Calculated properties

formula, symmetry, method, atomic volume [Å³/atom], observed
P2S7, P21/c, r2SCAN+rVV10, 24.5, -
neodymium hydroxychloride, "P2_1/m, no. 11", r2SCAN, 12.7, volume = 12.58 Å³/atom (diffraction)
14H-silicon carbide, "P3m1, no. 156", r2SCAN, 10.3, volume = 10.35 Å³/atom (diffraction)
BaTm2O4, "Pnma, no. 62", r2SCAN, 14.9, -
La2ScSbO7, Imma, r2SCAN, 13.9, -
Gd2CF2, P-3m1, r2SCAN, 15.4, -
Ag2SnTe2Se, "Cmc2_1, no. 36", r2SCAN+rVV10, 31.0, -
discandium carbide, "P-3m1, no. 164", r2SCAN, 18.1, -